First-principles data

1. VRh3 in Pm-3m, -1.2% uniaxial strain along [001]: PBEsol cell volume per atom 13.2 Å³ per atom; vs lab value: unstrained VRh3 (Pm-3m): volume 13.66 Å³/atom (diffraction)
2. MgBa$_{3}$O in Pm-3m: LDA cell volume per atom 31.8 Å³ per atom
3. Ba$_{4}$PCl$_{5}$ in Immm: PBEsol Debye temperature (elastic) 192.6 K
4. TaNi5 in F-43m: PBEsol bulk modulus 248 GPa
5. MgBeSn2As4 in I-4: PET-OMAD-S (machine-learned potential) modulus of rigidity (Hill average) 26.35 GPa, E$_{Hill}$ 68.23 GPa, elastic tensor component C$_{11}$ 76.01 GPa, elastic tensor component C$_{12}$ 43.69 GPa, elastic tensor component C$_{13}$ 43.81 GPa, elastic tensor component C$_{33}$ 84.39 GPa
6. LiSO3F in C2/m, +1.5% biaxial strain in the (001) plane: r2SCAN+D3(BJ) energy relative to the unstrained structure 0.951 meV per atom, direction-averaged in-plane stress σ$_{ip}$ (positive for tension) 0.814 GPa
7. Pd$_{2}$TiCa in P4/mmm, cell parameters taken from CaTiNi$_{2}$: r2SCAN ρλ product along [001] 13.14 10⁻¹⁶ Ω m²
8. PdZr$_{2}$As$_{3}$ in P-4m2: HSE06 cell volume per atom 18.7 Å³ per atom
9. Rh3Au in Pm-3m: LDA (VWN) DOS within ~0.4 eV of E$_{F}$ 1.747 states/eV per atom, maximum atom-resolved spin moment 0.000 μ_B
10. SnSrC in P4/nmm: optB88-vdW formation energy from the elements 0.27 eV atom⁻¹
11. PbSbO$_{2}$F in P2$_{1}$/m: DD-r2SCANH+SOC computed minimum vertical band gap 4.587 eV
12. Pd$_{3}$ZrB in Pm-3m: r2SCAN (remark: without LO-TO splitting) top zone-centre optical mode 479 1/cm
13. V$_{2}$Mo in Fd-3m: PBEsol VRH Poisson's ratio 0.343, aggregate compressional wave velocity V$_{P}$ 6.546 km/s, speed of sound (shear waves, polycrystal) 3.197 km/s, Debye temperature (elastic) 445.0 K
14. sodium tetrahydroaluminate (NaAlH$_{4}$) in Cmcm, cell parameters taken from NaGaH$_{4}$: r2SCAN+D3(BJ) computed minimum vertical band gap 5.484 eV
15. GaAl3SbAs3 in R3m, -1.2% uniaxial strain along [1-100]: PBEsol energy relative to the unstrained structure 1.089 meV per atom, uniaxial stress (+ tensile, − compressive) -1.196 GPa
16. AgGaGeS4 in I-4: SOGGA hole conductivity effective mass (directional harmonic mean) 1.402 m_0